Simulation summary

r2SCAN meta-GGA gives orthorhombic CsInSe in Cmcm, No. 63 (remark: without LO-TO splitting) a highest optical phonon frequency at Γ of 176 1/cm.
DFT-LDA predicts that rhombohedral CrMo4 in R-3m, No. 166 has a calculated E_gap of 0.00 eV.
HISS gives tetragonal BaO2Y2 in I4/mmm, No. 139 a DOS near E_F (about ±0.2 eV) of 0.373 states/eV per atom, a Hill shear modulus of 19.97 GPa, an E_VRH of 50.76 GPa, an elastic stiffness constant C11 of 87.15 GPa, an elastic stiffness constant C12 of 17.03 GPa and an elastic stiffness constant C13 of 17.07 GPa.
MACE-MPA-0 (machine-learned potential) predicts that orthorhombic HfO5W in Amm2, No. 38 has a lowest zone-centre optic mode frequency (negative when imaginary) of -109.8 1/cm.
HSE06+BSE predicts that AgZnF3 in Pm-3m has a binding energy E_b of the lowest-energy direct exciton of 1.637 eV and a BSE refractive index at 589 nm of 1.656.
HSE06+D3 gives rhombohedral carbonyl sulfide in R3m, No. 160 (at p = 1.5 GPa) a calculated E_gap of 5.86 eV.
MS2 predicts that hexagonal BaCuSn in P-6m2, No. 187 has a calculated E_gap of 0.00 eV.
MACE-MPA-0 (machine-learned potential) gives Mn4CoPd in P4/mmm an elastic stiffness constant C11 of 113.3 GPa, an elastic stiffness constant C12 of 114.8 GPa, an elastic stiffness constant C13 of 101.6 GPa, an elastic stiffness constant C33 of 115.6 GPa and an elastic stiffness constant C44 of 95.27 GPa.
HSEsol predicts that orthorhombic In2ScY2 in Immm, No. 71 has a DOS near E_F (about ±0.2 eV) of 0.767 states/eV per atom.
HSE06 hybrid DFT predicts that rhombohedral ordered BaGa0.5Al0.5 in R3m, No. 160 (+3% (0001) biaxial strain) has a lowest zone-centre optic mode frequency (negative when imaginary) of 51.66 1/cm.
LDA+SOC predicts that trigonal AlCTaTi in P-3m1, No. 164 has a DOS near E_F (about ±0.2 eV) of 0.289 states/eV per atom.
r²SCAN+D3(BJ) predicts that ScAlCl6 in C2 (on the lattice of YAlCl6) has a lowest zone-centre optic mode frequency (negative when imaginary) of 86.60 1/cm.
BLYP predicts that trigonal GaGeP in P3m1, No. 156 ([0001]–[11-20] shear strain: +3%) has an energy difference ΔE with respect to the unstrained lattice of 2.662 meV per atom and a shear stress τ of 1.223 GPa.
PET-OMat-S (machine-learned potential) gives MgTe in R3m (-0.5% biaxial strain in the (0001) plane) an average lattice thermal conductivity at 300 K of 9.730 W m⁻¹ K⁻¹, a basal-plane (⊥ c) lattice thermal conductivity at T = 300 K of 9.720 W m⁻¹ K⁻¹, a κ_L along the c axis at 300 K of 9.751 W m⁻¹ K⁻¹ and an orientation-averaged phonon thermal conductivity at 300 K for isotopically pure material of 10.04 W m⁻¹ K⁻¹.
HSE06 hybrid DFT gives tetragonal AuBaGe2Si in I4mm, No. 107 a calculated E_gap of 0.00 eV.
DFT (PBEsol) gives rhombohedral Bi4CdGa4O in R3m, No. 160 a formation energy per atom of -0.10 eV atom⁻¹.
r²SCAN-L predicts that HfCuSn in P-6m2 has a mean atomic volume of 18.5 Å^3/atom.
PET-OMat-S (machine-learned potential) gives tetragonal Al2InLaSi in I4mm, No. 107 (remark: doubtful: it relaxed to a cell whose proportions differ from the given one's by over 8%) an elastic stiffness constant C44 of 13.79 GPa and a VRH Poisson's ratio of 0.385.
optB88-vdW gives BaSr3C8 in C2 (remark: doubtful) a directionally averaged hole effective mass (harmonic mean) of 3.767 mₑ.
PET-OMAD-S (machine-learned potential) gives hexagonal AgAl3Ca3Sn2 in P-62m, No. 189 a formation energy per atom of -0.48 eV atom⁻¹.
AM05 gives tetragonal AgCdNaO4Pb in I-4, No. 82 a DOS near E_F (about ±0.4 eV) of 0.524 states/eV per atom.
r²SCAN+rVV10 predicts that monoclinic Ge3O4 in P2_1/c, No. 14 (uniaxially strained by +0.75% along [001]) has a mean atomic volume of 12.8 Å^3/atom.
r2SCAN meta-GGA gives tetragonal GeHf3O8 in I-42m, No. 121 a max. Γ phonon freq. (computed cell) of 771.0 1/cm.
GAM predicts that tetragonal ordered Hg0.75Zn0.25S in I-42m, No. 121 has a mean atomic volume of 26.0 Å^3/atom.
r2SCAN meta-GGA gives TiRu in P4/mmm a mean atomic volume of 14.4 Å^3/atom. When TiRu (Pm-3m) is measured, the volume is 14.47 Å³/atom (diffraction).
DFT (PBEsol) gives InAl3Sb2P2 in P3m1 (remark: without LO-TO splitting) a highest optical phonon frequency at Γ of 429 1/cm.
DFT (PBEsol) predicts that trigonal Al2Bi3In2P in P3m1, No. 156 has a Hill shear modulus of 19.14 GPa, an E_VRH of 50.19 GPa, an elastic stiffness constant C11 of 70.49 GPa, an elastic stiffness constant C12 of 34.38 GPa, an elastic stiffness constant C13 of 25.00 GPa and an elastic stiffness constant C33 of 89.82 GPa.
PBEsol+DMFT gives rhombohedral Hf2S3Se3V in R3, No. 146 a largest persistent d-electron local moment in the paramagnet of 1.251 μ_B, a maximum instantaneous local moment of a d shell of 2.026 μ_B and a quasi-particle mass in units of the bare band mass of 2.124.
DFT (PBEsol) predicts that BAl4As4Sb in I-4m2 (remark: doubtful: the gap is so narrow that the bands may be inverted) has a directionally averaged hole effective mass (harmonic mean) of 0.358 mₑ.
rev-vdW-DF2 predicts that monoclinic AlB2N3 in Cm, No. 8 (-3% [100] uniaxial strain, lateral dimensions fixed) has an energy difference ΔE with respect to the unstrained lattice of 6.430 meV per atom and a uniaxial stress σ (positive in tension) of -7.861 GPa.
DFT (PBEsol) predicts that SrAl2Te4 in P4/nbm (-3% biaxial strain in the (110) plane, other dimensions held) has a calculated E_gap of 1.03 eV.
r2SCAN meta-GGA predicts that tetragonal ordered BeS0.5Se0.5 in I-42d, No. 122 (at p = 4 GPa) has a cell parameter a of 4.945 Å, a c of 9.884 Å, a density of 3.546 g/cc, an average nearest-neighbor distance of 2.116 Å, a shortest center-to-vertex distance in the Be coordination polyhedron of 2.090 Å and a maximum first-shell bond length around beryllium of 2.194 Å.